With DFT-LDA, we obtain for Zn₃Ni₂Hf₂ [No. 12] a density of states within about 0.2 eV of the Fermi level of 0.584 states/eV per atom. Calculations on SnGeS₂Se₂ [No. 8] with rev-vdW-DF2 (remark: doubtful: differences from other cells or methods may come from unequal k-meshes, smearings or other settings) yield a mean electron effective mass of 0.32 m_e. With v2-sregTM, we obtain for a neutral palladium vacancy (V_Pd) (site 2 of 5) in Pd₁₂Ti₃Zr [No. 123] (32-atom cell) a density of states within about 0.4 eV of the Fermi level of 0.833 states/eV per atom. Calculations on neutral lithium at an interstitial site (Liᵢ) in GaMnInF₆ [No. 149] (27-atom cell, from the pure elements) with OFR2 (remark: doubtful: it includes the strain energy of another functional's geometry) yield a formation energy of -0.7 eV. Calculations on a (001) slab of ZnZr₂C [No. 63] (4.5 Å film) with r²SCAN yield a density of states within about 0.2 eV of the Fermi level of 0.696 states/eV per atom. Calculations on PdGeS₃ [No. 12] with r2SCAN+rVV10 yield a lattice constant a of 14.18 Å, a lattice constant b of 3.463 Å, a lattice constant c of 9.102 Å and a β of the conventional cell of 106.8 °. In experiments on PdGeS3 (C2/m), a = 14.217, b = 3.453, c = 9.079 Å (cell quoted from ICSD entry 408505, on the paper's own axes). With TM, we obtain for an isolated sheet of ScGeTe₃ [No. 11] (2 layers) a density of states within about 0.2 eV of the Fermi level of 0.389 states/eV per atom. Calculations on Cu₃Ag₅ [No. 123] with GGA-PBEsol yield a density of states within about 0.4 eV of the Fermi level of 0.288 states/eV per atom. With r²SCAN, we obtain for a neutral V vacancy in Ti2VO6 [P42/mnm] (36-atom cell) a calculated widest gap near the Fermi level of 1.248 eV and a calculated gap between filled and empty levels of 0.000 eV. With HISS, we obtain for a neutral hafnium vacancy (V_Hf) (4-fold site) in Ga₂IrHf₅ [No. 69] (32-atom cell) a density of states within about 0.4 eV of the Fermi level of 0.716 states/eV per atom. With r2SCAN+SOC, we obtain for a (110) slab of InZnHf₂ [No. 123] (4.3 Å film) (remark: doubtful: it includes the strain energy of another functional's geometry) a surface energy of 1.6 J/m2. Calculations on thallium replacing aluminum (Tl_Al) in AlPd₃Pt₄ [No. 12] (1 in 4) with GGA-PBEsol yield a substitution energy of 2.8 eV. With WC, we obtain for In₂CaTe₂S₂ [No. 5] a calculated band gap of 1.6 eV. With PBEsol+DMFT, we obtain for O substituting for F (site 1 of 3) in SrMnF5 [C2/c] (1 in 20) (remark: not the ground state) a largest lasting moment of a d shell in the paramagnet of 3.920 μB and a largest instantaneous moment of a d shell of 3.968 μB. With GGA-PBEsol, we obtain for a neutral chlorine interstitial (Clᵢ) in KGeVCl₆ [No. 149] (27-atom cell) a calculated widest gap near the Fermi level of 1.022 eV and a calculated gap between filled and empty levels of 0.000 eV. Calculations on Ga₂InP₂As [No. 44] with HSE yield a calculated band gap of 1.5 eV.